Simulation summary

akimotoite (magnesium metasilicate) [R-3, rhombohedral], substitutional Cr impurity at the Mg site, 1 out of 8 | HSE06 (remark: doubtful) | theoretical maximum gap around the Fermi energy: 3.420 eV [experimental value: undoped MgSiO3 (enstatite, Pbca): band gap 8.8 eV (300 K, normal-incidence specular reflectance)]
orthorhombic magnesium germanium nitride, substitutional Co impurity at the Ge site, 12.5% Co substitution | HSE06 | theoretical maximum gap around the Fermi energy: 2.378 eV | theoretical highest occupied to lowest unoccupied eigenvalue gap: 2.378 eV | total spin moment per cell: 5 μ_B | highest spin magnetic moment among all atomic sites: 3.068 μ_B [experimental value: MgGeN2 (Pna21): band gap 4.28 eV (film, optical transmittance)]
Ba3ZnN2O [P4/mmm, tetragonal], substitutional P impurity at the N site, 1 out of 8 | r²SCAN | theoretical maximum gap around the Fermi energy: 0.977 eV | theoretical highest occupied to lowest unoccupied eigenvalue gap: 0.977 eV
fergusonite LuNbO4 [C2/c], Pt substituting for Lu, 1 in 4 | HISS | theoretical maximum gap around the Fermi energy: 2.872 eV | theoretical highest occupied to lowest unoccupied eigenvalue gap: 2.872 eV | total spin moment per cell: 1 μ_B | highest spin magnetic moment among all atomic sites: 0.616 μ_B
Cd3SSe2 [P31m, trigonal], substitutional N impurity at the Se site (site 2 of 2), 8.33% N substitution | HSE06 | theoretical maximum gap around the Fermi energy: 1.549 eV | theoretical highest occupied to lowest unoccupied eigenvalue gap: 0.000 eV
CdHg4As2I4 [P2_1, monoclinic] | HSE06 | theoretical maximum gap around the Fermi energy: 1.674 eV | theoretical highest occupied to lowest unoccupied eigenvalue gap: 1.674 eV
Zn8NiP15 [P1, triclinic] | r²SCAN | theoretical maximum gap around the Fermi energy: 0.301 eV | theoretical highest occupied to lowest unoccupied eigenvalue gap: 0.000 eV
rock-salt silver monobromide, substitutional Cl impurity at the Br site, 1 out of 16 | PBEsol0 | theoretical maximum gap around the Fermi energy: 2.514 eV | theoretical highest occupied to lowest unoccupied eigenvalue gap: 2.514 eV [experimental value: undoped AgBr (Fm-3m): band gap 2.5 eV (powder, UV-vis diffuse reflectance)]
Ga2AlP2As [P3m1, trigonal], neutral P on the As site (next to 1 Al and 3 Ga), 36-atom supercell | DD-r2SCANH | theoretical maximum gap around the Fermi energy: 2.229 eV | theoretical highest occupied to lowest unoccupied eigenvalue gap: 2.229 eV
Ba2AuInO4 [P4/mmm], Hg substituting for Au, 1 in 4 | DD-r2SCANH (remark: doubtful) | theoretical maximum gap around the Fermi energy: 1.470 eV
ordered W0.25Mo0.75Se1.5Te0.5 [Cm, monoclinic], substitutional P impurity at the Se site (site 6 of 6), 1 out of 12 | N12 | theoretical maximum gap around the Fermi energy: 0.214 eV | theoretical highest occupied to lowest unoccupied eigenvalue gap: 0.000 eV
Ba3Hf2ZrO9 [P-3m1, trigonal], substitutional N impurity at the O site (next to 1 Hf and 1 Zr), 1 out of 18 | r²SCAN (remark: doubtful) | theoretical maximum gap around the Fermi energy: 1.663 eV | theoretical highest occupied to lowest unoccupied eigenvalue gap: 0.381 eV
NaScIn2Cl6 [R3, rhombohedral], substitutional Hg impurity at the In site (site 2 of 2), 1 out of 8 | LDA | theoretical maximum gap around the Fermi energy: 1.876 eV | theoretical highest occupied to lowest unoccupied eigenvalue gap: 0.187 eV
Sn2Ge11Si3 [Pm] | HSE06 | theoretical maximum gap around the Fermi energy: 0.371 eV | theoretical highest occupied to lowest unoccupied eigenvalue gap: 0.371 eV
zinc telluride [P6_422, hexagonal] | DD-PBE0 | theoretical maximum gap around the Fermi energy: 0.992 eV | theoretical highest occupied to lowest unoccupied eigenvalue gap: 0.992 eV [experimental value: ZnTe (F-43m): band gap 2.26 eV (bulk)]
Pb7S3Se3Te [Cm, monoclinic], neutral missing Se atom (site 2 of 3), 42-atom supercell | HSE06 | theoretical maximum gap around the Fermi energy: 0.815 eV | theoretical highest occupied to lowest unoccupied eigenvalue gap: 0.815 eV
Cd2Hg4STe5 [P3m1, trigonal], neutral missing Te atom (site 3 of 5), 36-atom supercell | MN15 | theoretical maximum gap around the Fermi energy: 1.434 eV | theoretical highest occupied to lowest unoccupied eigenvalue gap: 1.434 eV
HfSnO4 [Pmmm, orthorhombic], substitutional Cl impurity at the O site (next to 1 Hf and 2 Sn), 12.5% Cl substitution | HSE06 | theoretical maximum gap around the Fermi energy: 1.567 eV | theoretical highest occupied to lowest unoccupied eigenvalue gap: 0.000 eV
beta-magnesium molybdate, substitutional Pd impurity at the Mg site (site 1 of 2), 1 out of 4 | HSE06 | theoretical maximum gap around the Fermi energy: 2.990 eV | theoretical highest occupied to lowest unoccupied eigenvalue gap: 2.990 eV | total spin moment per cell: 2 μ_B | highest spin magnetic moment among all atomic sites: 1.426 μ_B [experimental value: undoped MgMoO4 (C2/m): band gap 4.97 eV (single crystal, optical absorption edge)]
ordered Mg0.25Cd0.75S0.375Se0.625 [Cm, monoclinic], neutral missing Cd atom (site 3 of 6), 32-atom supercell | GGA-PBEsol | theoretical maximum gap around the Fermi energy: 1.140 eV | theoretical highest occupied to lowest unoccupied eigenvalue gap: 0.000 eV
Hg3ZrSe2Cl6 [P2_1/c, monoclinic] | EV93 | theoretical maximum gap around the Fermi energy: 3.039 eV | theoretical highest occupied to lowest unoccupied eigenvalue gap: 3.039 eV
Lu4Zr3O12 [P1, triclinic] | LC-ωPBE+SOC | theoretical maximum gap around the Fermi energy: 11.54 eV | theoretical highest occupied to lowest unoccupied eigenvalue gap: 11.54 eV
beta-diarsenic tritelluride, substitutional P impurity at the As site, 1 out of 14 | HSE06+D3(BJ) | theoretical maximum gap around the Fermi energy: 0.289 eV | theoretical highest occupied to lowest unoccupied eigenvalue gap: 0.289 eV [experimental value: undoped As2Te3 (C2/m): band gap 1.0 eV (298 K)]
MgCd5Te6 [P-4m2, tetragonal], substitutional As impurity at the Te site (site 1 of 3), 1 out of 12 | DD-r2SCANH | theoretical maximum gap around the Fermi energy: 1.573 eV | theoretical highest occupied to lowest unoccupied eigenvalue gap: 0.000 eV
SnSb2Te4 [R-3m, rhombohedral], substitutional Mn impurity at the Sb site, 1 out of 8 | HSE06 (remark: doubtful: the moment doesn't fit the electron count, so bands are partly filled on this k-mesh) | theoretical maximum gap around the Fermi energy: 0.642 eV | theoretical highest occupied to lowest unoccupied eigenvalue gap: 0.000 eV | total spin moment per cell: 4.75 μ_B | highest spin magnetic moment among all atomic sites: 4.635 μ_B
epsilon-indium(II) selenide, substitutional Fe impurity at the Se site (site 1 of 2), 1 out of 16 | HSE06 | theoretical maximum gap around the Fermi energy: 0.609 eV | theoretical highest occupied to lowest unoccupied eigenvalue gap: 0.000 eV | total spin moment per cell: 4 μ_B | highest spin magnetic moment among all atomic sites: 3.392 μ_B [experimental value: undoped InSe (P-6m2): band gap 1.31 eV (4 K, near-band-edge photoluminescence peak)]
Cd5S2Se3 [Cm], neutral S vacancy (site 2 of 2), 30-atom cell | r2SCAN+rVV10 | theoretical maximum gap around the Fermi energy: 1.261 eV | theoretical highest occupied to lowest unoccupied eigenvalue gap: 1.261 eV
CaCr2Se4 [P2/m, monoclinic], substitutional Br impurity at the Se site (4-fold site), 1 out of 16 | r2SCAN+rVV10 | theoretical maximum gap around the Fermi energy: 0.766 eV | theoretical highest occupied to lowest unoccupied eigenvalue gap: 0.000 eV
pyrochlore gadolinium titanate | HSE06 | theoretical maximum gap around the Fermi energy: 4.471 eV | theoretical highest occupied to lowest unoccupied eigenvalue gap: 4.471 eV | highest spin magnetic moment among all atomic sites: 6.909 μ_B [experimental value: band gap 3.5 eV (cubic pyrochlore), ordered moment 6.7 μB (for Gd, give or take 0.1, the largest, on the ordered three quarters of sites, at 0.03 K, by neutron diffraction, on a powder)]
Mg5NiO6 [C2/m, monoclinic], neutral H at an interstitial site, 36-atom supercell | mBJ | theoretical maximum gap around the Fermi energy: 2.697 eV | theoretical highest occupied to lowest unoccupied eigenvalue gap: 2.697 eV
enargite-type copper selenophosphate | r2SCAN+rVV10 | theoretical maximum gap around the Fermi energy: 0.324 eV | theoretical highest occupied to lowest unoccupied eigenvalue gap: 0.324 eV [experimental value: band gap 1.35 eV (optical band gap)]
ZrS2I2 [P-1, triclinic] | evGW0@r2SCAN | theoretical maximum gap around the Fermi energy: 2.592 eV | theoretical highest occupied to lowest unoccupied eigenvalue gap: 2.592 eV